Crystal & Space group & Method & Remark & Result & observed \\
\hline
alpha-P4S3 & Pnma & revPBE+D3 & - & lattice constant a 9.993 Å; lattice constant b 9.135 Å; lattice constant c 13.058 Å & a = 10.456, b = 9.548, c = 13.625 Å (diffraction, on the paper's own axes) \\
Ba$_5$In$_4$Te$_4$S$_7$ & Imm2 & r²SCAN0 & - & lattice constant a 4.397 Å; lattice constant b 39.361 Å; lattice constant c 7.409 Å & a = 4.376, b = 39.11, c = 7.345 Å (293 K, diffraction, on the paper's own axes) \\
Sr$_5$Nb$_4$O$_{15}$ & P-3c1 & r²SCAN+D4 & - & lattice constant a 5.662 Å; lattice constant c 22.883 Å & a = 5.655 Å (powder X-ray diffraction) \\
Pb$_2$Nb$_2$O$_3$(SeO$_3$)$_4$ & C2/c & revPBE+D3 & D3 may have made this false & lattice constant a 26.748 Å; lattice constant b 7.044 Å; lattice constant c 7.756 Å; cell angle β 94.10 degrees & - \\